Simulation summary

tetragonal Al4 Co1 Cu1 Nb1 [P4/mmm] / r2SCAN / cell volume per atom: 14.6 Å³ per atom
Lu4Hf2O7N2 [C2/m] / HSE06 / calculated direct band gap: 4.59 eV
tetragonal Ba1 F1 Li1 Se1 [P4/nmm] / an optimally tuned hybrid with spin-orbit coupling / calculated E_g: 5.06 eV
monoclinic Cl8 Sn1 V1 [P2/m] / r²SCAN+U+rVV10 / maximum local magnetic moment: 1.01 μ_B / spontaneous magnetization: 0.00 T / energy gain of the FM state over the most stable alternative spin configuration: -1 meV per magnetic atom
trigonal F3 H3 Mg7 Ni5 O12 [P3m1] / r²SCAN+U / cell volume per atom: 9.5 Å³ per atom
cubic antiperovskite Na3OCl / HSE06 / cell volume per atom: 18.0 Å³ per atom [expt.: volume = 18.18 Å³/atom (diffraction)]
4H-carborundum / r²SCAN, on the structure from r²SCANh, of the electrons alone, at long wavelengths / index of refraction computed with r²SCAN: 2.570 / r2SCAN birefringence: 0.050 [expt.: refractive index = 2.7 (4H, 298 K); SiC (4-layer polytype, P63mc): size of the birefringence = 0.0543 (doped, at 584 nm, interference fringes in a prism)]
tetragonal distrontium iridium tetroxide [I4/mmm] / r2SCAN / formation energy from the elements: -2.17 eV/atom
D022 hafnium trialuminide / r2SCAN / calculated E_g: 0.00 eV
cubic Mn2RuGa / r2SCAN / formation energy from the elements: -0.29 eV/atom
BaFe2(PO4)2 [P-1] / r2SCAN / net magnetization: 0.00 Bohr magnetons per atom
monoclinic Cs4 Ir1 Ni3 O8 [C2/m] / r2SCAN / density: 5.27 g cm⁻³ / decomposition energy (negative if stable): 41 meV/atom / E_coh per atom: 4.17 eV/atom
monoclinic Cl2 Cr2 O1 [C2/m] / r²SCAN+U / cell volume per atom: 19.1 Å³ per atom
tetragonal Ga2 La2 O7 Sr1 [I4/mmm] / PBE0 / net magnetization: 0.00 Bohr magnetons per atom
monoclinic Br2 Nb1 Se2 [C2/m] / r2SCAN / density: 4.97 g cm⁻³ / decomposition energy (negative if stable): -9 meV/atom / E_coh per atom: 3.74 eV/atom
hexagonal As1 Na1 Sr1 [P63/mmc] / r2SCAN / density: 3.83 g cm⁻³ / E_coh per atom: 2.90 eV/atom
Gd7Tl3C2 [Cmmm] / r2SCAN / formation energy from the elements: -0.47 eV/atom
rhombohedral Ca1 Eu1 O2 [R-3m] / r2SCAN / shear modulus G: 71.8 GPa / Young's modulus of elasticity: 177 GPa
trigonal C1 F2 Lu1 Tb1 [P3m1] / PBEsol / density: 9.08 g cm⁻³
monoclinic Cr2 F7 Tl1 [C2/m] / r²SCAN+rVV10 / net magnetization: 0.00 Bohr magnetons per atom
delafossite copper(I) gallium oxide / AFQMC on cohesion (with the RPA's size correction) / cohesive energy from auxiliary-field quantum Monte Carlo: 4.60 eV/atom / relative correlation contribution to the cohesive energy: 45 %
tetragonal Ag1 F4 In1 [I-4m2] / r²SCAN+rVV10 / formation energy from the elements: -2.21 eV/atom
InPS4 [I-4] / r2SCAN / density: 3.04 g cm⁻³ / decomposition energy (negative if stable): -7 meV/atom / E_coh per atom: 3.43 eV/atom [expt.: density = 3.177 g/cm³ (tetragonal, calculated from X-ray cell)]
tetragonal Li1 O1 Tl1 [P4/nmm] / rev-vdW-DF2 / density: 8.35 g cm⁻³ / decomposition energy (negative if stable): 48 meV/atom